crystal	space group	system	functional	remark	result	expt.
rock-salt CsCl	Fm-3m	-0.5% uniaxial strain along [111]	GGA-PBEsol	-	mean high-frequency relative permittivity 2.502; isotropically averaged refractive index n(λ → ∞) 1.582; signed birefringence (n$_ε$ − n$_ω$) 0.000	unstrained CsCl (Pm-3m): electronic permittivity = 2.67; unstrained CsCl (rock-salt, Fm-3m): refractive index = 1.534 (at 589 nm, high-temperature phase)
Li$_2$Mn$_3$C$_2$ (lithium manganese carbide)	Pbam, #55	-	GGA-PBE	-	length of lattice vector a 5.445 angstrom; lattice constant b 8.735 angstrom; length of lattice vector c 2.677 angstrom	-
Mn2AuAl	Pmmm	-0.75% biaxial strain in the (001) plane	GGA-PBE	-	net magnetic moment μ 1.55 Bohr magnetons per atom	-
NbSiC$_2$	P6$_3$mc, #186	-2.4% axial strain in the [11$\bar{2}$0] direction	GGA-PBE	-	N(E) within ~0.2 eV of E$_F$ 0.444 states/eV per atom; ΔE vs. the undeformed cell 7.138 meV atom⁻¹; axial stress under uniaxial loading (tensile positive) -7.723 GPa	-
MnZnSnO$_4$ (manganese zinc tin oxide)	Pnma, #62	-	r²SCAN	-	maximum spin magnetic moment on a single atom 4.520 Bohr magnetons	-
TiHf$_2$NbO$_8$ (titanium hafnium niobium oxide)	Cmmm, #65	-	MACE-MPA-0 (machine-learned potential)	-	Hill-averaged shear modulus G$_H$ 83.10 GPa; Young's modulus (Voigt–Reuss–Hill average) 218.6 GPa; ν$_H$ 0.315; longitudinal wave velocity of the polycrystalline aggregate 6.584 km/s; speed of sound (shear waves, polycrystal) 3.421 km/s; elastic-constant Debye temperature T$_D$ 495.2 K	-
TiF$_3$ (titanium trifluoride)	-	nanosheet, isotropic in-plane strain of -1%	HSEsol	doubtful: this k-mesh is coarse for a metal	electron affinity 3.93 eV	-
MgCdSnGeO6	R3	-	r²SCAN	-	calculated E$_g$ 2.29 eV	-
L12 Cu$_3$Ag	Pm$\bar{3}$m, #221	ε$_{biax}$ = +2% in the (001) plane, all other strains zero	LDA	-	N(E) within ~0.2 eV of E$_F$ 0.287 states/eV per atom	-
ordered Sc$_{0.5}$In$_{0.5}$N	P4/mmm, #123	+3.6% axial strain in the [110] direction	LDA	-	cell volume per atom 11.9 Å³ per atom	-
BaMnSb$_2$ (barium manganese antimonide)	I4/mmm, #139	-	PET-OMat-S (machine-learned potential)	not the ground state	cell volume per atom 30.5 Å³ per atom	volume = 31.22 Å³/atom (diffraction)
Ru$_3$IrO$_8$ (ruthenium iridium oxide)	C2/m, #12	(001) biaxial strain, ε = -0.75%	GGA-PBEsol	-	cell volume per atom 10.3 Å³ per atom	-
intermetallic MnPtNi$_6$	Fm$\bar{3}$m, #225	-	PET-OMat-S (machine-learned potential)	-	lowest Γ-point phonon frequency excluding acoustic modes (imaginary reported as negative) 103.8 cm^-1	-
InHgO (indium mercury oxide)	P4/mmm, #123	-	GGA-PBEsol	-	formation enthalpy -0.15 eV per atom	-
YScIn2N4	Cm	-	r²SCAN	-	hole conductivity effective mass (directional harmonic mean) 0.572 m_0	-
LuGaPAs	Pmm2, #25	(010) biaxial strain, ε = +1.6%	PET-OMat-S (machine-learned potential)	without LO-TO splitting	highest-frequency Γ mode without LO–TO splitting 293 cm^-1	-
B$_{12}$GeC$_2$	Cm, #8	+2.4% strain along [001], no Poisson relaxation	GGA-PBEsol	-	avg. NN distance r$_{NN}$ 1.671 angstrom; shortest Ge nearest-neighbour distance 2.026 angstrom; longest Ge–neighbour distance in the first coordination sphere 2.134 angstrom	-
CdI2-type iron(II) iodide	-	(0001) biaxial strain, ε = +1%	rev-vdW-DF2	-	N(E) within ~0.4 eV of E$_F$ 1.027 states/eV per atom; maximum spin magnetic moment on a single atom 3.346 Bohr magnetons; ΔE vs. the undeformed cell 1.309 meV atom⁻¹; half-trace of the in-plane stress tensor (compression negative) 0.642 GPa	unstrained FeI2 (P-3m1): ordered moment = 3.7 μB (for Fe)
LaCrSb3	Pbcm	-	LDA	-	calculated E$_g$ 0.00 eV	band gap = 0 eV (metallic, no gap)
YAl$_3$B$_2$N$_6$	P3m1, #156	-	PET-MAD-S 1.6 (machine-learned potential)	without LO-TO splitting	highest-frequency Γ mode without LO–TO splitting 1094 cm^-1	-
Lu$_2$YSc$_3$O$_9$ (lutetium yttrium scandium oxide)	P3m1, #156	ε$_{biax}$ = +3% in the (0001) plane, all other strains zero	AM05	-	electron band mass 1.46 m_0	-
TaSiC$_2$	P6$_3$mc, #186	(0001) biaxial strain, ε = +3.6%	SevenNet-0 (machine-learned potential)	doubtful: it relaxed to a cell whose proportions differ from the given one's by over 8%	ΔE vs. the undeformed cell 19.19 meV atom⁻¹; half-trace of the in-plane stress tensor (compression negative) 7.344 GPa	-
intermetallic NaW$_7$	P$\bar{4}$m2, #115	-	GGA-PBE	-	length of lattice vector a 5.074 angstrom; length of lattice vector c 5.141 angstrom; calculated density 16.43 g cm⁻³; avg. NN distance r$_{NN}$ 2.618 angstrom; shortest Na nearest-neighbour distance 2.570 angstrom; longest Na–neighbour distance in the first coordination sphere 3.123 angstrom	-
Zn$_3$CdS$_2$SeTe	Cm, #8	-	r²SCAN	-	shortest Te nearest-neighbour distance 2.577 angstrom; longest Te–neighbour distance in the first coordination sphere 2.728 angstrom	-
BeLa2Sb2S	P-6m2	-	PET-OMat-S (machine-learned potential)	-	formation enthalpy -0.66 eV per atom	-
LiInTe$_2$ (lithium indium telluride)	P3m1, #156	-	GGA-PBEsol	-	lowest Γ-point phonon frequency excluding acoustic modes (imaginary reported as negative) 22.78 cm^-1	-
CsLiTaNbO$_6$	R3m, #160	-	GGA-PBEsol	-	hole conductivity effective mass (directional harmonic mean) 1.663 m_0	-
ScGe$_2$SbS$_5$	-	nanosheet, uniaxial strain of -2% parallel to the shortest primitive vector	GGA-PBE	-	ΔE vs. the undeformed cell 0.576 meV atom⁻¹; uniaxial stress (tension positive) -2.180 N/m	-
Pb2SnHgTe4	Imm2, orthorhombic	-	r²SCAN	doubtful	N(E) within ~0.4 eV of E$_F$ 0.217 states/eV per atom	-
ZrSSe	P3m1, #156	+2.4% axial strain in the [11$\bar{2}$0] direction	PET-OMAD-S+D3(BJ) (machine-learned potential)	-	lowest Γ-point phonon frequency excluding acoustic modes (imaginary reported as negative) 126.6 cm^-1	-
In$_4$Ga$_3$AlN$_8$ (indium gallium aluminum nitride)	Pm, #6	ε$_{biax}$ = +2% in the (001) plane, all other strains zero	GGA-PBE	-	electron band mass 0.06 m_0	-
ordered In$_{0.5}$Ga$_{0.5}$Bi	R$\bar{3}$m, #166	-	GGA-PBE	-	N(E) within ~0.2 eV of E$_F$ 0.637 states/eV per atom; mean Fermi speed 9.038 10⁵ m/s	-